First-principles data

Task: estimate the DFT-PBE result for a (100) slab of TiMo3N2 in Imm2 (d_slab = 8.5 Å).
Answer: theoretical band gap 0.00 eV

Q: What does PBE0@PBE give for a (110) slab of cubic BN (d_slab = 7.6 Å)?
A: The theoretical band gap is 4.63 eV.
In experiments on bulk BN (zinc blende, F-43m), the band gap is 6.2 eV (soft x-ray emission spectroscopy).

Task: estimate the PBE0@PBE result for a (001) slab of AlTaO4 in C2/m (d_slab = 6.2 Å).
Answer: theoretical band gap 6.96 eV

Task: estimate the hybrid DFT (HSE06) result for ordered Sn0.5Ge0.5F2 in C2221.
Answer: theoretical band gap 4.68 eV

Q: What does PBE+SOC give for a (001) slab of rocksalt LaTe (d_slab = 19.5 Å)?
A: The theoretical band gap is 0.00 eV.
When bulk LaTe (NaCl type, Fm-3m) is measured, the band gap is 0 eV (a metal, no gap).

Q: What does PBE+D3(BJ) give for a 2D form of ordered W0.5Mo0.5Te2 in Cm (1 monolayer)?
A: The theoretical band gap is 1.16 eV.

Q: What does DFT-PBEsol give for AuCuAl4 in I422?
A: The theoretical band gap is 0.00 eV.

Q: What does HSEsol give for a (11-20) slab of AlB2P3 in P3m1 (d_slab = 5.1 Å) (remark: doubtful: the run may have ended in a false, metastable or unconverged electronic or spin state)?
A: The theoretical band gap is 0.00 eV.

Task: estimate the DFT (r2SCAN) result for chalcopyrite LiInTe2 in I-42d.
Answer: theoretical band gap 1.92 eV
As measured, it has a band gap of 1.46 eV (chalcopyrite).

Q: What does DFT (LDA) give for K5BaSrSb3 in I-4m2?
A: The theoretical band gap is 0.44 eV.

Q: What does DFT-PBE give for delafossite LaCuO2 in R-3m?
A: The theoretical band gap is 2.54 eV.

Task: estimate the rev-vdW-DF2 result for TiTa2Al9 in Fmmm.
Answer: theoretical band gap 0.00 eV

Q: What does DFT (r2SCAN) give for Cs2PdF6 in Fm-3m?
A: The theoretical band gap is 2.79 eV.

Q: What does DFT-PBEsol give for In6P2SbAs3 in Pm?
A: The theoretical band gap is 0.00 eV.

Task: estimate the DFT (r2SCAN) result for the (0001) surface of hcp Cd in P63/mmc (10.6 Å film).
Answer: theoretical band gap 0.00 eV
In the lab, bulk Cd (P63/mmc) shows a band gap of 0 eV (a metal, no gap).

Q: What does hybrid DFT (HSE06) give for a (010) slab of BaSbCl in Cc (d_slab = 5.3 Å) (remark: doubtful: the cells may differ in a second way, such as a distortion that only some of them made, so their differences needn't come from the stated change)?
A: The theoretical band gap is 0.53 eV.

Task: estimate the DFT-PBE result for SrBiSbO6 in P312.
Answer: theoretical band gap 1.81 eV

Q: What does DFT-PBEsol give for CuMg2GaS4 in I-42m?
A: The theoretical band gap is 1.61 eV.

Q: What does hybrid DFT (HSE06) give for wurtzite InN in P63mc?
A: The theoretical band gap is 0.57 eV.
Experiment gives it a band gap of 0.7 eV (300 K, direct).

Task: estimate the HSE06@PBE result for a (010) slab of Ga2AlPAs2 in Imm2 (d_slab = 6.0 Å).
Answer: theoretical band gap 0.94 eV

Q: What does HSE06@PBE give for ordered Ga0.4Al0.6As0.4Sb0.6 in Cm?
A: The theoretical band gap is 0.99 eV.

Task: estimate the DFT (LDA) result for cubic AlP.
Answer: theoretical band gap 1.43 eV
Measurements on it find a band gap of 2.45 eV (zincblende, 298 K, indirect).

Task: estimate the rVV10 result for the (110) surface of BaMnAu2 in P4/mmm (9.7 Å film).
Answer: theoretical band gap 0.00 eV

Task: estimate the DFT-PBE result for SnBi2Se2S in Imm2.
Answer: theoretical band gap 0.00 eV

Task: estimate the DFT (r2SCAN) result for a (010) slab of AgCuS in Cmcm (d_slab = 6.7 Å).
Answer: theoretical band gap 0.77 eV
In experiments on bulk AgCuS (room-temperature orthorhombic (beta), Cmc21), the band gap is 1.25 eV (powder, 300 K, diffuse reflectance).

Task: estimate the hybrid DFT (HSE06) result for a (001) slab of ReSTe in F-43m (d_slab = 15.1 Å).
Answer: theoretical band gap 0.00 eV

Task: estimate the DFT-PBEsol result for a 2D form of As3SbSe3Te3.
Answer: theoretical band gap 0.63 eV

Q: What does hybrid DFT (HSE06) give for a 2D form of AsN?
A: The theoretical band gap is 2.88 eV.

Q: What does DFT-PBE give for a (010) slab of brannerite-type CdV2O6 in C2/m (d_slab = 3.5 Å)?
A: The theoretical band gap is 2.49 eV.

Task: estimate the GW (G0W0@PBE) result for ordered In0.5Ga0.5S in Pmn21.
Answer: theoretical band gap 2.16 eV

Q: What does HSE06@PBE give for RbBF4 in Cmcm?
A: The theoretical band gap is 9.74 eV.

Q: What does DFT (LDA) give for Y5Sc3In4N12 in I-4m2?
A: The theoretical band gap is 0.37 eV.